Simulation summary

1. CaAgGa4 intermetallic (space group No. 12): v2-sregTM density of states within about 0.4 eV of the Fermi level 0.346 states/eV per atom
2. Sc2SiSe (space group No. 166), (11-20) face, 11.3 Å thick film: HSE12s work function 4.10 eV
3. lithium gold carbide LiAuC2 (space group No. 187), (11-20) face, 16.9 Å thick film: LDA (remark: doubtful: it includes the strain energy of another functional's geometry) surface energy 0.43 J/m²
4. hexagonal LiO (space group P63/mmc), Br substituting for Li (site 2 of 2), 1 in 16: DD-RSH-CAM theoretical widest gap near the Fermi level 5.686 eV, theoretical gap between filled and empty levels 5.686 eV [expt.: undoped LiO (P63/mmc): optical gap 3.0 eV (powder, 295 K, UV/Vis diffuse reflectance)]